Computed values

InP, (110) facet, 10.5 Å thick film
functional: HSE06@PBE
electron affinity: 3.95 eV
measured: electron affinity 4.4 eV ((110) face, derived from the photoelectric threshold)

InTe-I, (101) facet, 8.3 Å thick film
functional: GGA-PBE
electron affinity: 3.93 eV